Computed values

Calculations on Al$_2$SiTe [I$\bar{4}$2d, no. 122] with PBEsol (remark: without LO-TO splitting) yield a highest-frequency Γ mode without LO–TO splitting of 464 cm^-1. Calculations on ZrPd$_2$Ag [I4/mmm, no. 139] with PBEsol (remark: without LO-TO splitting) yield a highest-frequency Γ mode without LO–TO splitting of 192 cm^-1. In experiments on TiO2 (P42/mnm), the volume is 10.41 Å³/atom (diffraction). Calculations on rutile TiO$_2$ with PET-OMAD-S (machine-learned potential) yield a cell volume per atom of 10.3 Å³/atom. Calculations on Hf$_3$VN$_4$ [P$\bar{6}$m2, no. 187] (constrained to the Hf$_3$NbN$_4$ lattice) with r²SCAN-L yield a density of states N(E) averaged over approximately E$_F$ ± 0.2 eV of 0.538 states/eV per atom. Calculations on SiSnO4 [P21/c] with r2SCAN (remark: without LO-TO splitting) yield a highest-frequency Γ mode without LO–TO splitting of 850 cm^-1. Calculations on Ba$_2$AlTaO$_6$ [Fm$\bar{3}$m, no. 225] (uniaxially strained by +0.5% along [001]) with r2SCAN yield a cell volume per atom of 12.7 Å³/atom. Calculations on Sc$_2$GaAlN$_4$ [C2/m, no. 12] (pressure: 2 GPa) with LDA yield a computed direct band gap of 1.548 eV. Calculations on Pt4P3N5 [R3] with HSE06 yield a cell volume per atom of 11.4 Å³/atom.